Simulation summary

Compound  Symmetry  Theory  Remark  Result  experiment
BaFe₂Se₃ (barium iron selenide)  Pnma, no. 62  revPBE+D3  -  spin moment per Fe atom 2.79 μ_B  ordered moment = 2.8 μB (orthorhombic Pnma, powder, for Fe, neutron scattering)
Sr(OH)2  Pnma  LDA  -  E_form -2.12 eV/atom  formation enthalpy = -959 kJ/mol (298 K)
C14 ZrAl2  P63/mmc  LAK  -  a 5.312 Å; c lattice constant 8.792 Å  a = 5.282, c = 8.748 Å (Zn2Mg type)
orthorhombic MnO₃Tb  -  HSE06  -  ion-clamped dielectric constant 4.81  electronic permittivity = 5.4 (orthorhombic perovskite, single crystal, along c, fit to infrared reflectivity)
antifluorite Mg₂Sn  -  optB86b-vdW  -  volume 25.9 Å³ per atom  volume = 25.80 Å³/atom (diffraction)
D88 Si₃Zr₅  -  HSE06  -  E_form -0.93 eV/atom  formation enthalpy = -576.1 kJ/mol (hexagonal)
bcc Ta  -  r²SCANh  -  G (polycrystalline average) 71.1 GPa; Young's modulus (isotropic average) 191 GPa; aggregate Poisson's ratio 0.346; single-crystal elastic constant C11 282 GPa; single-crystal elastic constant C12 169 GPa; single-crystal elastic constant C13 169 GPa  shear modulus = 69.2 GPa (bcc), Young's modulus = 186 GPa (bulk), Poisson's ratio = 0.35 (body-centered cubic), C11 = 260.9 GPa (single crystal, 300 K), C12 = 157.4 GPa (single crystal, 298 K)
CrS (chromium sulfide)  C2/c, no. 15  HSE06  -  volume 17.4 Å³ per atom  CrS (P63/mmc): volume = 14.81 Å³/atom (diffraction)
MAX-phase GaNTi₂  -  vdW-DF2  -  volume 13.9 Å³ per atom  -
NaI (sodium iodide)  Fm3̄m, no. 225  vdW-DF-cx  -  longitudinal elastic wave velocity 2.81 km s⁻¹; transverse elastic wave velocity 1.61 km s⁻¹; Debye temperature 162 K  longitudinal speed of sound = 2.72 km/s (298 K), transverse speed of sound = 1.518 km/s (NaCl structure, polycrystal, derived from elastic constants and density, VRH average), Debye temperature = 164 K (rocksalt, calorimetric, low-temperature limit)
GdMnO3  Pnma  vdW-DF-cx  -  a 5.617 Å; unit-cell parameter b 7.573 Å; c lattice constant 5.291 Å  a = 5.866, b = 7.431, c = 5.318 Å (diffraction, on the paper's own axes)
Cr  Im-3m  HSE06  -  Debye temperature 547 K  Debye temperature = 630 K (low-temperature value)
ZnWO4  P2/c  vdW-DF-cx  -  K0 155 GPa  bulk modulus = 145 GPa (wolframite)
TlBiS₂ (thallium bismuth sulfide)  R3̄m, no. 166  PBE  -  E_form -0.43 eV/atom  -
Co2Si  Pnma  LAK  -  volume 11.1 Å³ per atom  volume = 10.89 Å³/atom (diffraction)
La₂O₂Te  I4/mmm, no. 139  r²SCAN0  -  computed electronic band gap 3.71 eV  -
orthorhombic FeSi₂  -  BLYP  -  a 10.082 Å; unit-cell parameter b 7.849 Å; c lattice constant 7.931 Å  a = 9.879, b = 7.799, c = 7.839 Å (on the paper's own axes)
NbFeSb (niobium iron antimonide)  F4̄3m, no. 216  PBE+D3  -  longitudinal elastic wave velocity 5.83 km s⁻¹; transverse elastic wave velocity 3.17 km s⁻¹; Debye temperature 407 K  Debye temperature = 375 K (polycrystal, calorimetric, C/T vs T² fit below 11 K)
Cs2TlAgBr6  Fm-3m  PBE+D3  -  volume 34.5 Å³ per atom  -
CaNO₂Ta  Pmc2₁, no. 26  PBEsol  -  E_form -2.50 eV/atom  -
Cu₄O₃ (copper oxide)  I4₁/amd, no. 141  revPBE  -  spin moment per Cu atom 0.43 μ_B  ordered moment = 0.46 μB (for Cu, on Cu²⁺, the only magnetic site, by neutron diffraction, on a natural single crystal)
W5B21  P63/m  vdW-DF-cx  -  E_form -0.23 eV/atom  -
Be3Al2Si6O18  P6/mcc  PBE  -  single-crystal elastic constant C33 264 GPa; single-crystal elastic constant C44 60.1 GPa; single-crystal elastic constant C66 82.1 GPa  C33 = 265 GPa (beryl, single crystal, 298 K, sea-green natural crystal), C44 = 66 GPa (beryl, single crystal, adiabatic), C66 = 91 GPa (beryl, single crystal, adiabatic)
bütschliite C₂CaK₂O₆  -  BEEF-vdW  -  G (polycrystalline average) 21.6 GPa; Young's modulus (isotropic average) 55.6 GPa; aggregate Poisson's ratio 0.287; single-crystal elastic constant C11 110 GPa; single-crystal elastic constant C12 33.4 GPa; single-crystal elastic constant C13 23.8 GPa  -
Au  Fm-3m  MS2  -  K0 177 GPa  bulk modulus = 167 GPa
Rh2O3  R-3c  RPBE  -  E_form -0.51 eV/atom  Rh2O3 (phase not stated): formation enthalpy = -383 kJ/mol (298 K)
Na2CdSnS4  C2  revPBE+D3  it relaxed far from the starting structure  E_form -0.85 eV/atom  -
perovskite NaO₃Os  -  revTPSS  -  G (polycrystalline average) 91.5 GPa; Young's modulus (isotropic average) 229 GPa; aggregate Poisson's ratio 0.252; single-crystal elastic constant C11 275 GPa; single-crystal elastic constant C12 65.2 GPa; single-crystal elastic constant C13 139 GPa  -
perovskite F₃KMg  -  r²SCAN+D3  of the electrons alone, at long wavelengths  optical index n 1.43; birefringence 0.000  refractive index = 1.392 (at 589 nm)
I₃KO₁₃V₂  Ima2, no. 46  PBE+U  -  E_form -1.41 eV/atom  -
YGG (Ga₅O₁₂Y₃)  -  LDA  -  longitudinal elastic wave velocity 7.12 km s⁻¹; transverse elastic wave velocity 3.86 km s⁻¹; Debye temperature 574 K  Debye temperature = 585 K (garnet, from elastic constants)
scheelite-type PbWO4  I41/a  B3LYP  of the electrons alone, at long wavelengths  optical index n 2.04; birefringence 0.0510  refractive index = 2.3 (single crystal), size of the birefringence = 0.08 (stolzite, at 589 nm)